Computed values

[DFT (PBEsol)] kagome iron monostannide: resistivity at 300 K (a) = 59 μΩ cm, resistivity at 300 K (c) = 15 μΩ cm [experiment: resistivity 175 μΩ cm (single crystal, in the basal plane, 295 K, high end of the abstract's range over current directions), resistivity 75 μΩ cm (single crystal, along c, 295 K, low end of the abstract's range over current directions)]
[r2SCAN meta-GGA] CaSi3 [I4/mmm]: resistivity at 300 K (a) = 22 μΩ cm, resistivity at 300 K (c) = 69 μΩ cm
[PBEsol + SOC] Pd6Sn2As [P-62m]: resistivity at 300 K (a) = 18 μΩ cm, resistivity at 300 K (c) = 17 μΩ cm
[r2SCAN meta-GGA] NiAs-type aluminum phosphide: resistivity at 300 K (a) = 44 μΩ cm, resistivity at 300 K (c) = 25 μΩ cm
[r2SCAN meta-GGA] LaRhAs [I41md]: resistivity at 300 K (a) = 73 μΩ cm, resistivity at 300 K (c) = 110 μΩ cm
[DFT (PBEsol)] Ti5P3 [Pnma]: resistivity at 300 K (a) = 230 μΩ cm, resistivity at 300 K (b) = 150 μΩ cm, resistivity at 300 K (c) = 190 μΩ cm
[PBEsol + SOC] CaAu2 [Imma]: resistivity at 300 K (a) = 9.0 μΩ cm, resistivity at 300 K (b) = 16 μΩ cm, resistivity at 300 K (c) = 12 μΩ cm
[PBEsol + SOC] SrAu4Cd2 [I4/mmm]: resistivity at 300 K (a) = 12 μΩ cm, resistivity at 300 K (c) = 17 μΩ cm
[DFT (PBEsol)] CoPd2Pt5 [I4/mmm]: resistivity at 300 K (a) = 31 μΩ cm, resistivity at 300 K (b) = 32 μΩ cm, resistivity at 300 K (c) = 47 μΩ cm
[r2SCAN meta-GGA] LaCoGe3 [I4mm]: resistivity at 300 K (a) = 28 μΩ cm, resistivity at 300 K (c) = 24 μΩ cm
[PBEsol + SOC] MAX-phase Ta2GaC: resistivity at 300 K (a) = 15 μΩ cm, resistivity at 300 K (c) = 58 μΩ cm
[r2SCAN meta-GGA] TaW [Imma]: resistivity at 300 K (a) = 7.0 μΩ cm, resistivity at 300 K (b) = 7.8 μΩ cm, resistivity at 300 K (c) = 11 μΩ cm
[r2SCAN meta-GGA] YAlGe [Cmcm]: resistivity at 300 K (a) = 14 μΩ cm, resistivity at 300 K (b) = 28 μΩ cm, resistivity at 300 K (c) = 17 μΩ cm
[r2SCAN meta-GGA] SrCaGa2Si2 [P63/mmc]: resistivity at 300 K (a) = 100 μΩ cm, resistivity at 300 K (c) = 140 μΩ cm
[r2SCAN meta-GGA] Ca2Cu2Ga [Immm]: resistivity at 300 K (a) = 11 μΩ cm, resistivity at 300 K (b) = 21 μΩ cm, resistivity at 300 K (c) = 50 μΩ cm
[r2SCAN meta-GGA] LaRhSi2 [Cmcm]: resistivity at 300 K (a) = 32 μΩ cm, resistivity at 300 K (b) = 110 μΩ cm, resistivity at 300 K (c) = 25 μΩ cm
[r2SCAN meta-GGA] BaZnGa6 [P4/mmm]: resistivity at 300 K (a) = 16 μΩ cm, resistivity at 300 K (c) = 42 μΩ cm
[r2SCAN meta-GGA] MgNb2B6 [P6/mmm]: resistivity at 300 K (a) = 10 μΩ cm, resistivity at 300 K (c) = 25 μΩ cm
[r2SCAN meta-GGA] ErNiIn [P-62m]: resistivity at 300 K (a) = 69 μΩ cm, resistivity at 300 K (c) = 26 μΩ cm
[r2SCAN meta-GGA] Rh2ZnIn [P4/mmm]: resistivity at 300 K (a) = 3.7 μΩ cm, resistivity at 300 K (c) = 4.2 μΩ cm
[PBEsol + SOC] CaBi2 [Cmcm]: resistivity at 300 K (a) = 43 μΩ cm, resistivity at 300 K (b) = 140 μΩ cm, resistivity at 300 K (c) = 46 μΩ cm [experiment: resistivity 47.34 μΩ cm (single crystal, 300 K, PPMS)]
[PBEsol + SOC] MoSi2-type TaNi2: resistivity at 300 K (a) = 18 μΩ cm, resistivity at 300 K (c) = 21 μΩ cm
[r2SCAN meta-GGA] Zr5Ge3 [P63/mcm]: resistivity at 300 K (a) = 60 μΩ cm, resistivity at 300 K (c) = 28 μΩ cm [experiment: resistivity 166 μΩ cm]
[PBEsol + SOC] hcp Re [P63/mmc]: resistivity at 300 K (a) = 15 μΩ cm, resistivity at 300 K (c) = 13 μΩ cm [experiment: resistivity 17.5 μΩ cm (single crystal, in the basal plane, 275 K), resistivity 17.63 μΩ cm (hcp, single crystal, along c, 300 K)]